DFT results

1. ordered Sr0.75Ca0.25Te in Pm-3m: PBEsol G_Hill 22.58 GPa, VRH-averaged elastic modulus E 56.24 GPa, ω_max(Γ) of the simulation cell 136.9 cm-1, ΔH_mix relative to SrTe (Fm-3m) and CaTe (Fm-3m) 14.49 meV atom⁻¹, ν_H 0.245, longitudinal sound speed in the polycrystalline material 3.720 km s⁻¹
2. CaPd2Ge2 in I4/mmm: PBEsol a-axis lattice constant 4.254 angstrom, unit cell dimension c 10.16 angstrom, mass density 7.192 g/cm^3, mean nearest-neighbor separation 2.642 angstrom [expt.: a = 4.322, c = 9.967 Å (ThCr2Si2-type tetragonal, 300 K, powder XRD)]
3. Ag2Sc in I4/mmm: r2SCAN basal-plane ρ_e-ph at room temperature 8.846 uOhm cm, c-axis electron-phonon resistivity at room temperature 9.621 uOhm cm, electron-phonon coupling constant λ 0.142, electron mean free path at room temperature 19.32 nm
4. vacancy-ordered double perovskite WCs2Cl6: LAK average DOS within approximately ±0.2 eV of the Fermi level 1.479 states/eV per atom
5. rock-salt CaSe in Fm-3m: PBE0@PBE calculated lowest direct band-gap energy E_dir 4.839 eV [expt.: smallest direct gap 4.9 eV (at an unstated temperature)]
6. Mo2TaC2N in P-3m1: PBEsol E_form -0.30 eV per atom
7. Be in P63/mmc: LDA average DOS within approximately ±0.2 eV of the Fermi level 0.059 states/eV per atom, unscreened plasma energy averaged over polarisation directions 5.628 eV, intraband plasma energy for polarisation parallel to the basal plane 6.024 eV, Drude ħω_p (c-axis component) 4.738 eV, directionally averaged resistivity–mean free path product 19.47 10⁻¹⁶ Ω m², basal-plane resistivity scaling figure of merit (ρ_0λ) 17.38 10⁻¹⁶ Ω m²
8. B2SbP in P-4m2: PBEsol atomic volume 14.5 A^3/atom
9. Al3RhCo in P3m1: r2SCAN basal-plane resistivity scaling figure of merit (ρ_0λ) 8.159 10⁻¹⁶ Ω m², ρ_0λ along c 11.12 10⁻¹⁶ Ω m², ν_H 0.290, longitudinal sound speed in the polycrystalline material 6.742 km s⁻¹, speed of sound (shear waves, polycrystal) 3.667 km s⁻¹, Debye temperature Θ_D from the average sound velocity 501.2 K
10. BN in F-43m, at 20 GPa: GW (G0W0@PBE) calculated energy gap 6.14 eV [expt.: BN (cubic, F-43m) at ambient pressure: band gap 6.0 eV]
11. bcc Rb, pressurized to 1.5 GPa: AM05 atomic volume 66.5 A^3/atom [expt.: Rb (Im-3m) at ambient pressure: volume 88.70 Å³/atom (90 K, diffraction)]
12. Sn5Ba in P6/mmm: PBE average DOS within approximately ±0.2 eV of the Fermi level 0.485 states/eV per atom
13. B2 ZrRu: MACE-MPA-0 (machine-learned potential) atomic volume 17.6 A^3/atom [expt.: volume 17.16 Å³/atom (diffraction)]
14. zinc-blende CdSe: GW (G0W0@PBEsol) calculated energy gap 1.21 eV [expt.: band gap 1.7 eV (zincblende, 300 K)]
15. GeP3 in R-3m: PBE+rVV10L average DOS within approximately ±0.2 eV of the Fermi level 0.223 states/eV per atom
16. SnPbMgSe3 in P3m1: LDA (remark: doubtful: the gap is so narrow that the bands may be crossed or inverted) calculated energy gap 0.05 eV